DFT results

Ge1 O6 Si2 (C2)
functional: rSCAN
theoretical direct band gap: 5.403 eV

N2 O1 Ti2 (Cmc2_1), +1.5% biaxial strain in the (010) plane
functional: GGA-PBEsol
theoretical direct band gap: 2.131 eV

As1 Ca1 O6 V1 (Cm)
functional: PBEsol+U
theoretical direct band gap: 2.518 eV

Ba2GaTaO6 (P4/mmm), +1.2% biaxial strain in the (100) plane
functional: r²SCAN
theoretical direct band gap: 2.190 eV

ZnWO4 (P2/c), +0.75% uniaxial strain along [100]
functional: WC
theoretical direct band gap: 2.877 eV

Ba2 Ge3 O12 Zr2 (R-3), on the lattice of Ba2Zr2Ti3O12
functional: vdW-DF-cx
theoretical direct band gap: 3.072 eV

GaAl2N3 (P3m1)
functional: r²SCANh
theoretical direct band gap: 4.264 eV
observed: GaAl2N3 (alloy, P63mc): band gap = 4.87 eV (film, optical transmittance and reflectance)

Hg3 Mg1 S4 (Amm2)
functional: PBE0@PBE
theoretical direct band gap: 1.715 eV

Si9 Sn1 (Cm)
functional: optB88-vdW
theoretical direct band gap: 0.640 eV

Lu1 Nb1 O4 (P-4m2)
functional: GW (G0W0@PBE)
remark: doubtful: the step to a band edge, which was taken from another method's bands, may not hold here
theoretical direct band gap: 1.669 eV

In2Ga3Al3N8 (Pm), Pm order with 67% unlike pairs
functional: GGA-PBEsol
theoretical direct band gap: 1.063 eV

Br2 Pb1 (Cmce), +1% biaxial strain in the (001) plane
functional: PBE0@PBE
theoretical direct band gap: 4.130 eV
observed: unstrained Br2 Pb1 (Pnma): band gap = 4.1 eV (8 K, two-photon excitation spectroscopy)

Ag3 Li1 O2 (Ibam), +2% biaxial strain in the (001) plane
functional: GGA-PBE
theoretical direct band gap: 0.697 eV

Ge1 Si1 (P3m1)
functional: GGA-PBEsol
theoretical direct band gap: 0.265 eV

Ge1 O8 Si1 Zn4 (I-4), +1.5% uniaxial strain along [001]
functional: HSE06@PBE
theoretical direct band gap: 4.330 eV

Al1 Ga1 In5 N7 (R3m), +2.4% biaxial strain in the (0001) plane
functional: HSE06+D3(BJ)-ATM
theoretical direct band gap: 0.822 eV

geikielite (MgTiO3), at 2.5 GPa
functional: GGA-PBE
theoretical direct band gap: 3.592 eV
observed: MgTiO3 (R-3) at ambient pressure: band gap = 3.7 eV (298 K)

HfNbNO3 (P21), -1.5% biaxial strain in the (001) plane
functional: GGA-PBEsol
theoretical direct band gap: 2.594 eV

PbGeSSe (Pmc21)
functional: GW (G0W0@PBE)
theoretical direct band gap: 1.090 eV

Ge1 Mg2 O6 Sn1 (Cm)
functional: WC
theoretical direct band gap: 0.439 eV

pyrite-type MgTe2, -1.5% biaxial strain in the (111) plane
functional: HSE06@PBE
theoretical direct band gap: 1.664 eV

TiZr2S6, sheet, +2.4% uniaxial strain in its plane, at right angles to a shortest lattice vector
functional: GGA-PBEsol
theoretical direct band gap: 0.586 eV

SnGe3Se2S2 (Pm), +3% biaxial strain in the (001) plane
functional: HSE06@PBE
theoretical direct band gap: 1.630 eV

Ge1 Li2 S3 (Cc), +2.25% shear strain between [001] and [010]
functional: HSE06@PBE
theoretical direct band gap: 3.406 eV

PtS (P42/mmc), +1% biaxial strain in the (100) plane
functional: GW (G0W0@PBE)
theoretical direct band gap: 1.128 eV
observed: PtS (tetragonal, B17, P42/mmc): band gap = 0.64 eV (polycrystal, thermal gap, p-type)

Hf3 O8 Zr1 (Cmmm), at 7.5 GPa
functional: PBE0@PBE
theoretical direct band gap: 6.191 eV

S3 Se5 W4 (Cm), Cm order with 55% unlike pairs
functional: r²SCAN+rVV10
theoretical direct band gap: 1.517 eV

zinc-blende BP, -3% biaxial strain in the (001) plane
functional: B3LYP
theoretical direct band gap: 4.774 eV
observed: BP (F-43m): smallest direct gap = 4.25 eV (film, photo- and electroreflectance)

Cs4ZrSnI12 (R-3m)
functional: GGA-PBE
theoretical direct band gap: 0.648 eV

Ga1 In1 O6 Sc2 (P-3m1)
functional: mBJ
theoretical direct band gap: 4.194 eV

Mg3Zn5O8 (Pm), +2% uniaxial strain along [001]
functional: LDA
theoretical direct band gap: 1.528 eV

O6 Pb2 Ti1 Zr1 (R3m)
functional: LDA
theoretical direct band gap: 2.659 eV